{"compound": "GeZrO4", "space_group": "P-4m2", "system": "at 4 GPa", "method": "GGA-PBEsol", "volume per atom [Å3/atom]": 10.3, "measured": "GeZrO4 (I41/a) at ambient pressure: volume 10.41 Å³/atom (diffraction)"}
{"compound": "WTeMo2O12", "space_group": "I4mm", "system": "+3% biaxial strain in the (001) plane", "method": "GGA-PBE", "volume per atom [Å3/atom]": 14.8}
{"compound": "Hf1 N4 Si2", "space_group": "R3m", "method": "MACE-MPA-0 (machine-learned potential)", "volume per atom [Å3/atom]": 10.5}
{"compound": "Cu1 La1 Sn1", "space_group": "P6₃/mmc", "method": "GGA-PBEsol", "volume per atom [Å3/atom]": 24.1}
{"compound": "Al5 As2 N1 P2", "space_group": "R3m", "method": "GFN1-xTB (tight binding)", "volume per atom [Å3/atom]": 19.7}
{"compound": "ordered Sn₀.₅Ge₀.₅", "space_group": "P6₃/mmc", "method": "GGA-PBEsol", "volume per atom [Å3/atom]": 23.8}
{"compound": "La1 O6 Pb2 Ta1", "space_group": "C2/m", "system": "-1.2% (001) biaxial strain", "method": "MACE-MPA-0 (machine-learned potential)", "volume per atom [Å3/atom]": 15.7}
{"compound": "Cr1 N2 W1", "space_group": "Pmm2", "system": "uniaxially strained by +2% along [010]", "method": "GGA-PBE", "volume per atom [Å3/atom]": 9.5}
{"compound": "C1 O2", "space_group": "P6₃/mmc", "method": "GGA-PBE", "volume per atom [Å3/atom]": 10.6, "measured": "C1 O2 (Pa-3): volume 14.82 Å³/atom (150 K, diffraction)"}
{"compound": "ordered GeBi₂Se₁.₅Te₂.₅", "space_group": "R3m", "method": "rev-vdW-DF2", "volume per atom [Å3/atom]": 30.5}
{"compound": "Nb1 Ru3 Ta1 Ti1", "space_group": "Pmm2", "method": "r²SCAN", "volume per atom [Å3/atom]": 15.3}
{"compound": "Nb1 O8 Ti1 V2", "space_group": "Immm", "method": "optB88-vdW", "volume per atom [Å3/atom]": 10.7}
{"compound": "Sc3In2AlN6", "space_group": "C2/m", "method": "GGA-PBEsol", "volume per atom [Å3/atom]": 11.2}
{"compound": "CePdGa6", "space_group": "P4/mmm", "method": "GGA-PBE", "volume per atom [Å3/atom]": 19.2}
{"compound": "Mg1 O3 Si1", "space_group": "C2/m", "system": "+1% (001) biaxial strain", "method": "rigid-ion Morse (force field)", "volume per atom [Å3/atom]": 9.6, "measured": "unstrained Mg1 O3 Si1 (Pbca): volume 10.42 Å³/atom (diffraction)"}
{"compound": "Ni2 O4 Zn1", "space_group": "Fd3̄m", "method": "GGA-PBEsol", "volume per atom [Å3/atom]": 9.7}
{"compound": "O3 Sr1 Ti1", "space_group": "Pm3̄m", "system": "under 20 GPa", "method": "optB88-vdW", "volume per atom [Å3/atom]": 11.1, "measured": "O3 Sr1 Ti1 (Pm-3m) at ambient pressure: volume 11.91 Å³/atom (diffraction)"}
{"compound": "AuBi", "space_group": "P4/mmm", "method": "r²SCAN+rVV10", "volume per atom [Å3/atom]": 23.2}
{"compound": "Fe1 Ni1", "space_group": "Pm3̄m", "method": "GGA-PBE", "volume per atom [Å3/atom]": 11.6, "measured": "Fe1 Ni1 (P4/mmm): volume 11.49 Å³/atom (diffraction)"}
{"compound": "Mn3 N1 Sn1", "space_group": "R3̄m", "system": "under 12 GPa", "method": "GGA-PBE", "volume per atom [Å3/atom]": 11.2}
{"compound": "ordered PbSe₀.₆Te₀.₄", "space_group": "C2/m", "system": "-0.5% (001) biaxial strain", "method": "PET-MAD-S 1.6 (machine-learned potential)", "volume per atom [Å3/atom]": 31.6}
{"compound": "B3 HfN", "method": "SevenNet-0 (machine-learned potential)", "volume per atom [Å3/atom]": 14.8, "measured": "HfN (Fm-3m): volume 11.53 Å³/atom (diffraction)"}
{"compound": "Cu1 Re1", "space_group": "P4/mmm", "method": "PET-OMAD-S (machine-learned potential)", "volume per atom [Å3/atom]": 13.1}
{"compound": "ordered Ni₃Au₃Ga₁.₅Al₀.₅", "space_group": "P6̄m2", "method": "GGA-PBE", "volume per atom [Å3/atom]": 14.5}
{"compound": "Co2 Dy6 Ga1", "space_group": "Immm", "method": "GGA-PBE", "volume per atom [Å3/atom]": 24.1}
{"compound": "Mo1 O6 Re1", "space_group": "P4/mmm", "system": "+1% (001) biaxial strain", "method": "DFT-LDA", "volume per atom [Å3/atom]": 13.3}
{"compound": "NaLiFe2Sb2", "space_group": "P4mm", "method": "GGA-PBEsol", "volume per atom [Å3/atom]": 19.9}
{"compound": "Cd1 Mg1 Te6 Zn4", "space_group": "C2", "method": "MACE-MPA-0 (machine-learned potential)", "volume per atom [Å3/atom]": 31.7}
{"compound": "beta-Ge₃N₄", "system": "+2% (0001) biaxial strain", "method": "GGA-PBE", "volume per atom [Å3/atom]": 13.3}
{"compound": "Be1 Pb1 S2", "space_group": "P6̄m2", "method": "r²SCAN+rVV10", "volume per atom [Å3/atom]": 24.7}
{"compound": "ordered Ba₀.₅Sr₀.₅FCl", "space_group": "Imma", "system": "uniaxially strained by +1.5% along [001]", "method": "GGA-PBE", "volume per atom [Å3/atom]": 22.6}
{"compound": "orthorhombic PtSi", "space_group": "Pnma", "system": "uniaxially strained by -1% along [010]", "method": "GGA-PBEsol", "volume per atom [Å3/atom]": 14.8, "measured": "unstrained PtSi (Pnma): volume 14.95 Å³/atom (diffraction)"}